Calculated properties

2H-AlN was studied in r²SCAN+D3(BJ) (remark: without LO-TO splitting), where its top zone-centre optical mode equals 747 cm-1. Measurements on AlN (F-43m) find a highest zone-centre phonon of 646 cm⁻¹ (film, infrared spectroscopic ellipsometry).

InAl2As2Sb (Cm) was studied in MACE-MPA-0+D3(BJ) (machine-learned potential) (remark: without LO-TO splitting), where its top zone-centre optical mode equals 351 cm-1.

Within DFT (PBE), ordered Al1.5Ga0.5S3 (R3) (uniaxially strained by +0.75% along [0001]) (remark: without LO-TO splitting) is found to have a top zone-centre optical mode of 381 cm-1.

Ba2LaLi3O7 (Pmmm) was studied in PET-OMat-S (machine-learned potential) (remark: without LO-TO splitting), where its top zone-centre optical mode equals 613 cm-1.

Ca2ZrTiO6 (P4mm) was studied in DFT (PBEsol) (remark: without LO-TO splitting), where its top zone-centre optical mode equals 823 cm-1.

Within CHGNet 0.3.0 (machine-learned potential), Hf2TiMoO8 (P2) (remark: without LO-TO splitting) is found to have a top zone-centre optical mode of 699 cm-1.

cubic Ba2BiTaO6 (uniaxially strained by +1.5% along [001]) was studied in DFT (PBE) (remark: without LO-TO splitting), where its top zone-centre optical mode equals 770 cm-1.

LuScO3 (P3m1) was studied in LAK (remark: without LO-TO splitting), where its top zone-centre optical mode equals 561 cm-1.

Within PET-OMat-S (machine-learned potential), In2GaPSb2 (Imm2) (+5.4% shear strain between [100] and [001]) (remark: without LO-TO splitting) is found to have a top zone-centre optical mode of 287 cm-1.

Within DFT (PBE), CuPt-type In0.5Al0.5P (biaxial ε∥ = -3%, (0001) plane) (remark: without LO-TO splitting) is found to have a top zone-centre optical mode of 419 cm-1.

TiCd2 (P63/mmc) was studied in SevenNet-l3i5 (machine-learned potential) (remark: without LO-TO splitting), where its top zone-centre optical mode equals 234 cm-1.

Within MACE-MPA-0 (machine-learned potential), Hf2Fe4InAs (R-3m) (remark: without LO-TO splitting) is found to have a top zone-centre optical mode of 229 cm-1.

Within SevenNet-l3i5+D3(BJ) (machine-learned potential), Au2CdGeSe4 (I-42m) (remark: without LO-TO splitting) is found to have a top zone-centre optical mode of 216 cm-1.

Within r2SCAN meta-GGA, SiGe (I-4m2) (+2% uniaxial strain along [110]) (remark: without LO-TO splitting) is found to have a top zone-centre optical mode of 473 cm-1. Experiment gives Si0.5Ge0.5 (diamond-type random alloy, Fd-3m) a highest zone-centre phonon of 490 cm⁻¹ (film, 300 K, Raman scattering).

Within PET-OMAD-S (machine-learned potential), Ga7AlP3As5 (Cm) (remark: without LO-TO splitting) is found to have a top zone-centre optical mode of 406 cm-1.

ordered Sn0.25Si0.75 (Fmm2) (biaxial ε∥ = -0.75%, (010) plane) was studied in SevenNet-l3i5 (machine-learned potential) (remark: without LO-TO splitting), where its top zone-centre optical mode equals 445 cm-1.